Simulation summary

- HfO₈Sn₃ [No. 21], under biaxial strain of -0.75% in the (001) plane: PBEsol mean atomic volume 13.7 Å3/atom
- C₂K₂Pd [No. 164], under biaxial strain of -2.25% in the (101̄0) plane: r2SCAN mean atomic volume 23.3 Å3/atom
- O₆Si₂Ti [No. 21], under an applied pressure of 4 GPa: PBE mean atomic volume 15.6 Å3/atom
- NbW3Se6Te2 [Pm]: PBE+D3(BJ) mean atomic volume 21.3 Å3/atom
- MoS₅Zr [No. 107]: PBEsol mean atomic volume 34.6 Å3/atom
- C₈Si₇Ta [No. 160]: GFN1-xTB (tight binding) mean atomic volume 11.6 Å3/atom
- MgCl₂ (anhydrous magnesium chloride) [No. 136]: r2SCAN mean atomic volume 21.7 Å3/atom; vs expt.: MgCl2 (P-3m1): volume 22.68 Å³/atom (diffraction)
- ordered Sn₀.₅Ge₀.₂₅Si₀.₂₅O₂ [No. 35]: PBE mean atomic volume 10.6 Å3/atom
- ordered In₀.₅Ga₀.₅P₀.₅As₀.₅ [No. 160]: r2SCAN mean atomic volume 24.3 Å3/atom
- CrBO₃ (chromium orthoborate) [No. 167]: PBE+U mean atomic volume 9.1 Å3/atom; vs expt.: volume 8.59 Å³/atom (diffraction)
- LaLuO₆Sc₂ [No. 121]: PBEsol mean atomic volume 12.4 Å3/atom
- ordered Hf₀.₅Zr₀.₂₅Ti₀.₂₅N [No. 8], under biaxial strain of -0.8% in the (001) plane: PBE mean atomic volume 11.2 Å3/atom
- MgSnN₂ (magnesium tin nitride) [No. 160]: LDA mean atomic volume 13.7 Å3/atom
- MgZnO2 [Cm]: r2SCAN mean atomic volume 11.8 Å3/atom
- NiS [Fm-3m]: MACE-MPA-0 (machine-learned potential) mean atomic volume 13.3 Å3/atom; vs expt.: NiS (R3m): volume 14.02 Å³/atom (diffraction)
- SiC (carborundum) [No. 156]: MACE-MPA-0 (machine-learned potential) mean atomic volume 10.6 Å3/atom; vs expt.: SiC (R3m): volume 10.33 Å³/atom (diffraction)
- CuAu-I ordered In₀.₅Ga₀.₅As [No. 115]: LDA mean atomic volume 24.7 Å3/atom
- AlCu₂LaO₄ [No. 12], under an applied pressure of 10 GPa: PBEsol mean atomic volume 12.7 Å3/atom
- ordered PtNiGe₀.₅Si₁.₅ [No. 6], uniaxially strained by +1% along [100]: PET-OMat-S (machine-learned potential) mean atomic volume 14.1 Å3/atom
- Ge₅Sn [No. 155]: PBE mean atomic volume 20.8 Å3/atom
- Cu₆Zn [No. 166], under biaxial strain of +3% in the (0001) plane: PBEsol mean atomic volume 12.1 Å3/atom
- CSi₉ [No. 119]: LDA mean atomic volume 17.4 Å3/atom
- MgS₃Zn₂ [No. 9]: LDA mean atomic volume 19.7 Å3/atom
- As₂BiMg₃P [No. 187]: LDA mean atomic volume 28.3 Å3/atom